Calculated properties

PbZrO3 (P4mm) (+1.2% biaxial strain in the (100) plane) was studied in DFT-PBE, where its mean atomic volume equals 15.4 Å³ per atom. As measured, unstrained PbZrO3 (Pbam) has a volume of 14.27 Å³/atom (100 K, diffraction). Hf2 O8 V1 Zr1 (Cmmm) (-3.6% biaxial strain in the (001) plane) was studied in vdW-DF, where its mean atomic volume equals 11.9 Å³ per atom. cubic potassium hexabromostannate(IV) was studied in DFT-PBE, where its mean atomic volume equals 35.5 Å³ per atom. Cl1 Cs2 F1 (R-3m) (+2.4% biaxial strain in the (0001) plane) was studied in PBE+D3, where its mean atomic volume equals 36.9 Å³ per atom. ordered Sn0.25Si0.75C (P-43m) (at 4 GPa) was studied in DFT (r2SCAN), where its mean atomic volume equals 11.4 Å³ per atom. Within PET-OMat-S (machine-learned potential), C5 Ge1 Si5 Sn1 (P3m1) (-1% biaxial strain in the (0001) plane) is found to have a mean atomic volume of 12.6 Å³ per atom. Cd4 S4 Se1 Zn1 (Cm) (-1.2% uniaxial strain along [010]) was studied in SevenNet-l3i5 (machine-learned potential), where its mean atomic volume equals 25.4 Å³ per atom. 1T-platinum(IV) selenide (P-3m1) (+1.5% biaxial strain in the (0001) plane) was studied in PBE+D3(BJ), where its mean atomic volume equals 20.0 Å³ per atom. Experimentally, unstrained PtSe2 (P-3m1) has a volume of 20.18 Å³/atom (diffraction). Within MACE-MPA-0 (machine-learned potential), Cs2KInI6 (Fm-3m) (-2.4% biaxial strain in the (001) plane) is found to have a mean atomic volume of 48.8 Å³ per atom. 24R-carborundum (+0.75% biaxial strain in the (0001) plane) was studied in Tersoff (force field), where its mean atomic volume equals 10.2 Å³ per atom. In experiments on unstrained SiC (24-layer polytype, R3m), the volume is 10.37 Å³/atom (diffraction). Within r2SCAN+rVV10, C2 Pb1 Si1 (P-4m2) is found to have a mean atomic volume of 13.9 Å³ per atom. Ge1 Hf2 O6 (C2) was studied in MACE-MPA-0 (machine-learned potential), where its mean atomic volume equals 20.5 Å³ per atom. Within PET-OMAD-S+D3(BJ) (machine-learned potential), ordered SnS0.75Se1.25 (Cm) (-3% biaxial strain in the (010) plane) is found to have a mean atomic volume of 21.7 Å³ per atom. ordered Sn0.25Si0.75O2 (P-4m2) was studied in DFT (r2SCAN), where its mean atomic volume equals 19.3 Å³ per atom. Ge1 Ni3 Pd1 Si3 (Pm) was studied in DFT-PBEsol, where its mean atomic volume equals 12.9 Å³ per atom. silver aluminum ditelluride (P-3m1) (-1.5% biaxial strain in the (0001) plane) was studied in PW91, where its mean atomic volume equals 25.0 Å³ per atom. Experiment gives unstrained AgAlTe2 (I-42d) a volume of 29.31 Å³/atom (diffraction). zinc-blende GeC (F-43m) (-0.75% biaxial strain in the (110) plane) was studied in DFT-PBEsol, where its mean atomic volume equals 11.7 Å³ per atom. Ge1 I6 Na2 Sr1 (P4/mmm) (at 1.5 GPa) was studied in DFT-PBE, where its mean atomic volume equals 43.9 Å³ per atom. Mg2 O3 Zn1 (Immm) (+3% biaxial strain in the (001) plane) was studied in DFT-PBEsol, where its mean atomic volume equals 9.9 Å³ per atom. Within WC, PbCd2SSe2 (P-3m1) (+1.2% biaxial strain in the (0001) plane) is found to have a mean atomic volume of 23.9 Å³ per atom. Within PET-OMat-S+D3(BJ) (machine-learned potential), ordered CoGe0.25Si0.75 (R3) (+1% biaxial strain in the (10-10) plane) is found to have a mean atomic volume of 11.0 Å³ per atom. Within DFT-PBEsol, PdIrSi (P-62m) is found to have a mean atomic volume of 14.0 Å³ per atom. tetragonal chromium monoboride was studied in revTPSS, where its mean atomic volume equals 8.1 Å³ per atom. In the lab, CrB (Cmcm) shows a volume of 8.55 Å³/atom (diffraction). B1 Cl1 Hf1 N2 (I-4m2) was studied in DFT-PBEsol, where its mean atomic volume equals 13.2 Å³ per atom.